Within rVV10, Sn2S3Te (P-3m1) is found to have a calculated VBM–CBM gap of 0.32 eV. Within HSE06, InGaAlPTe3 (Cm, no. 8) is found to have an energy of mixing ΔE_mix (reference states: Ga2AlPTe3 and In2AlPTe3, both in space group Cm) of -2.106 meV per atom. Cu2ScAlO4 (R-3m) (2 + 2 superlattice) was studied in PET-MAD-S 1.6 (machine-learned potential), where its average lattice thermal conductivity at room temperature equals 16.54 W m-1 K-1, its in-plane (⊥ c) lattice thermal conductivity at room temperature equals 13.61 W m-1 K-1, its κL along the c axis at room temperature equals 22.40 W m-1 K-1 and its κl,avg (300 K, no isotope scattering) equals 16.73 W m-1 K-1. Within PBEsol, NbWTiC3 (Amm2, no. 38) is found to have a formation energy from the elements of -0.17 eV atom⁻¹. CoW (Pm-3m, no. 221) was studied in HSE06 (remark: not the ground state; without LO-TO splitting), where its highest phonon wavenumber at q = 0 (without LO–TO splitting) equals 248 cm⁻¹. Within PBEsol, PbHgSSe (P3m1, no. 156) is found to have a formation energy from the elements of -0.34 eV atom⁻¹. Ag2ZnPbS4 (I-4, no. 82) was studied in SevenNet-0 (machine-learned potential) (remark: without LO-TO splitting), where its highest phonon wavenumber at q = 0 (without LO–TO splitting) equals 264 cm⁻¹. Within SevenNet-0 (machine-learned potential), antiperovskite Rb3AuO is found to have a formation energy from the elements of -0.71 eV atom⁻¹. Within rVV10, Pb2ZnI6 (P-31m, no. 162) (remark: doubtful) is found to have an electron band mass of 0.45 m₀. Within r2SCAN, Ta2ZrCN2 (P3m1) (remark: without LO-TO splitting) is found to have a highest phonon wavenumber at q = 0 (without LO–TO splitting) of 624 cm⁻¹. Within PBEsol, In3BAsSb3 (R3m) (remark: without LO-TO splitting) is found to have a highest phonon wavenumber at q = 0 (without LO–TO splitting) of 529 cm⁻¹. Within r2SCAN, scheelite ZrGeO4 (+0.75% biaxial strain in the (001) plane) is found to have a V/N of 10.6 Å3/atom. Experimentally, unstrained ZrGeO4 (I41/a) has a volume of 10.41 Å³/atom (diffraction). Within PBEsol, ScAgSn (P-6m2, no. 187) is found to have a V/N of 20.3 Å3/atom. In the lab, ScAgSn (P-62m) shows a volume of 20.94 Å³/atom (293 K, diffraction). Within HSE06, ScFe2In (Fm-3m, no. 225) is found to have a calculated VBM–CBM gap of 0.00 eV. Co3Ni (Pm-3m) (at 1.5 GPa) was studied in r2SCAN+SOC, where its magnetic moment equals 1.55 Bohr magnetons per atom. Sn5S2SeTe2 (C2/m) was studied in LDA (remark: doubtful: it includes the strain energy of another functional's geometry), where its formation energy from the elements equals -0.38 eV atom⁻¹.